Computed values

Compound & Symmetry & Case & Theory & Result & measured \\
\hline
BeB2 & P63mc & - & r2SCAN & formation energy -0.05 eV/atom & BeB2 (phase not stated): formation enthalpy = -15.5 kcal/mol, or -0.224 eV/atom (298 K) \\
2H delafossite AlCuO2 & - & - & r2SCAN+U, harmonic & lowest optical phonon at Γ (negative if imaginary) by r2SCAN+U 71 cm⁻¹; highest phonon at Γ without the LO shift by r2SCAN+U 861 cm⁻¹; lowest phonon among the waves that double the cell (negative if imaginary) by r2SCAN+U 39 cm⁻¹; most imaginary phonon (negative, or 0 if there is none) by r2SCAN+U 0 cm⁻¹; top of the phonon spectrum by r2SCAN+U 880 cm⁻¹; mean phonon frequency by r2SCAN+U 418 cm⁻¹ & AlCuO2 (rhombohedral delafossite, R-3m): highest zone-centre phonon = 767.2 cm⁻¹ (Raman spectroscopy) \\
tetragonal PtPdMg4 & I422 & - & r2SCAN & net magnetic moment 0.00 μB/atom & - \\
monoclinic Fe2Ca3O7 & P21 & - & r2SCAN & shear modulus 68 GPa; Young's modulus 176 GPa & - \\
monoclinic Zn3P2O8 & P21/c & - & r2SCAN & lattice thermal conductivity in its best direction at 300 K by the Boltzmann equation in r2SCAN 2.60 W/(m K) & - \\
orthorhombic Be3ZnSe4 & Pmn21 & - & r2SCAN+rVV10 & bulk modulus 77 GPa & - \\
monoclinic TlSb3S5 & P21/c & - & r2SCAN+rVV10 & static dielectric constant 41.9 & - \\
tetragonal RaSiI & I-4 & - & r2SCAN & formation energy -1.16 eV/atom & - \\
RuCd2Sb & P42/mnm & - & r2SCAN & density 8.27 g/cm³; energy above competing phases 117 meV/atom; cohesive energy 2.74 eV/atom; states at Fermi level 0.07 per eV per atom & - \\
Ag2MgGeTe4 & I-4 & - & HSE06 & volume 32.1 Å³/atom & - \\
hexagonal SrSe2 & P63/mmc & - & r2SCAN & electron mass in the lightest direction 0.71 mₑ; electron mass in the heaviest direction 0.77 mₑ; electrons' distance to the next band at their edge 1.57 eV; electrons' least distance to the next band, among the states near their edge 1.12 eV; distance from the electrons' edge to the other spin's 0.00 eV; hole mass in the lightest direction 0.87 mₑ & - \\
trigonal Ti3Mg2O8 & P31c & - & r2SCANh & static dielectric constant 30.3 & - \\
cubic SnHgSrBa & F-43m & - & r2SCAN's bands fitted to HSE06's (with spin-orbit coupling) & band gap of the bands used, in HSE06 with spin-orbit coupling 0.22 eV & - \\
monoclinic Os2MgO6 & C2/m & - & r2SCAN & largest atomic moment 0.80 μB; magnetisation 0.00 T; lead of parallel spins over the best other order -264 meV per magnetic atom & - \\
rhombohedral GaGe2AsTe6 & R3 & temperature: 300 & Boltzmann equation in r2SCAN+rVV10 & mean lattice thermal conductivity at 300 K by the Boltzmann equation in r2SCAN 1.31 W/(m K); lattice thermal conductivity in its worst direction at 300 K by the Boltzmann equation in r2SCAN 0.66 W/(m K); ratio of the best direction's lattice thermal conductivity to the worst's at 300 K by the Boltzmann equation in r2SCAN 2.51; mean width of the phonons, as a share of their frequency, at 300 K by the Boltzmann equation in r2SCAN 4.40 %; share of the lattice thermal conductivity that is tunnelling between modes at 300 K by the Boltzmann equation in r2SCAN 11.00 % & - \\
hexagonal CrMo2B6P12 & P-62m & - & HSE06 & formation energy -0.40 eV/atom & - \\